Al3Co in P4/mmm
functional: PBEsol
V/N: 13.9 A^3/atom

Pb6SnTe7 in R-3
functional: PBE
V/N: 35.1 A^3/atom

Li2SrTa2O7 in I4/mmm
functional: r2SCAN
V/N: 11.8 A^3/atom
experimental value: volume 11.83 Å³/atom (diffraction)

hcp Ru in P63/mmc
functional: LDA
V/N: 13.1 A^3/atom
experimental value: volume 13.55 Å³/atom (diffraction)